Computed values

We ran GGA-PBEsol on Au replacing Zn (Au(Zn)) in cubic ZnN2O6 (Pa-3, #205) (substituted fraction x = 1/4) and found that its average of the 6 shortest interatomic distances from the doping site is 2.341 Å and its relative variation of the volume per atom is 3.051 %. We ran PBE0@PBE on the (010) surface of monoclinic Bi2Na2S3Te (Cm, #8) (thickness t = 4.2 Å) and found that its valence band maximum below the vacuum level is 5.82 eV. When a neutral W-on-Mo antisite (site 3 of 3) in WMo3SeTe7 (P3m1) (36-atom cell, from the pure elements) is calculated with PET-MAD-S 1.6 (machine-learned potential) (remark: doubtful: it includes the strain energy of another functional's geometry), the formation energy E_f is 0.60 eV. We ran GGA-PBEsol on Mg replacing Al (Mg(Al)) (4-fold site) in trigonal Al2NP (P3m1, #156) (+1% biaxial strain in the (0001) plane (indexed on the ordered cell), 1 in 18) and found that its lattice parameter a is 3.490 Å, its c-axis length is 5.809 Å, its average distance from the impurity site to its closest neighbour is 2.013 Å and its relative variation of the volume per atom is 1.183 %. When trigonal gallium aluminum phosphide Ga5AlP6 (P3m1, #156) is calculated with GGA-PBE, the lattice parameter a is 3.881 Å and the c-axis length is 19.18 Å. When Cu replacing Be (Cu(Be)) in trigonal beryllium zinc oxide BeZnO2 (P3m1, #156) (substituted fraction x = 1/9) is calculated with LDA+U, the total magnetization of the cell is 1 μ_B and the largest local spin magnetic moment μ_spin is 0.661 μ_B. We ran LDA on a neutral vacancy on the Se sublattice (V(Se)) in hexagonal WSSe (P-6m2, #187) (24-atom simulation cell, with respect to the elemental phases) (remark: doubtful: it includes the strain energy of another functional's geometry) and found that its formation energy E_f is 2.98 eV. When a (001) film of ZrO2 (about 8 Å thick, with S for the outermost O) is calculated with PBE+SOC, the valence band maximum below the vacuum level is 6.46 eV. When S substituting for F in H4PF (P63mc) (1 in 6) is calculated with LDA (remark: doubtful: it includes the strain energy of another functional's geometry), the energy of substitution is 4.99 eV. We ran GGA-PBE on Zr3N2 (R-3c) and found that its average DOS within approximately ±0.2 eV of the Fermi level is 0.421 states/eV per atom. When Sr2HfTiO6 (I4/m) is calculated with LDA+U (remark: doubtful), the harmonic mean of the directional hole effective masses is 1.736 m_e. We ran GGA-PBEsol on orthorhombic TiNa4P2O9 (Cmme, #67) and found that its lattice parameter a is 7.018 Å, its unit-cell edge length b is 15.55 Å and its c-axis length is 7.607 Å. When N replacing O (N(O)) (next to 3 In and 1 Zn) in cubic cadmium zinc indium oxide CdZnIn4O8 (F-43m, #216) (dopant: N, 6.25%) is calculated with WC, the total magnetization of the cell is 1 μ_B and the largest local spin magnetic moment μ_spin is 0.565 μ_B. We ran BLYP on monoclinic manganese selenide MnSe (C2/m, #12) (at a (11-20) biaxial strain of +2%) and found that its largest local spin magnetic moment μ_spin is 4.281 μ_B. When Cd4Zn2Te5S (P1) is calculated with LDA, the cell volume per atom is 29.5 A^3/atom. We ran GGA-PBEsol on the (001) surface of monoclinic Cu-Al compound CuAl5 (P2/m, #10) (thickness t = 20.0 Å) and found that its average DOS within approximately ±0.2 eV of the Fermi level is 0.373 states/eV per atom. We ran r²SCAN on a neutral Cd vacancy (site 2 of 2) in MgCd2Zn3O6 (Cm) (36-atom cell) and found that its total magnetization of the cell is 2 μ_B and its largest local spin magnetic moment μ_spin is 0.330 μ_B. When defect chalcopyrite CdGa2Se4 (I-4) is calculated with GGA-PBEsol, the cell volume per atom is 25.3 A^3/atom. In experiments on it, the volume is 25.28 Å³/atom (diffraction). We ran GGA-PBEsol on the (110) surface of CdSe (Fm-3m) (9.9 Å film) and found that its average DOS within approximately ±0.2 eV of the Fermi level is 0.214 states/eV per atom. When Al replacing Fe (Al(Fe)) in monoclinic iron cobalt nickel boride FeCoNi2B4 (Pm, #6) (substituted fraction x = 1/4) is calculated with RPBE (remark: doubtful: it includes the strain energy of another functional's geometry), the energy of substitution is 1.21 eV. When the (10-10) surface of hexagonal hafnium sulfide Hf2S (P63/mmc, #194) (thickness t = 11.6 Å) is calculated with GGA-PBEsol, the average nearest-neighbor distance is 2.560 Å, the film thickness (nucleus to nucleus) is 10.40 Å and the closest atom–atom distance is 2.502 Å. When orthorhombic Mn-Fe compound MnFe3 (Cmmm, #65) is calculated with LDA, the average DOS within approximately ±0.2 eV of the Fermi level is 1.209 states/eV per atom, the avg. Fermi velocity vF is 2.879 10⁵ m/s, the DOS spin polarization near EF is 37.07 % and the largest local spin magnetic moment μ_spin is 2.094 μ_B. We ran GGA-PBE on the (311) surface of face-centered cubic Co (thickness t = 13.8 Å) and found that its surface formation energy is 2.56 J/m2. Measurements on Co (Fm-3m) find a mean surface energy of 2.282 J/m² (high temperature, near melting point). When monoclinic GaAlInScN4 (P2/m, #10) is calculated with r²SCAN (remark: doubtful: it includes the strain energy of another functional's geometry), the energy of mixing ΔE_mix (reference states: ScInAl2N4 and ScInGa2N4, both in space group P2/m) is 11.47 meV atom⁻¹.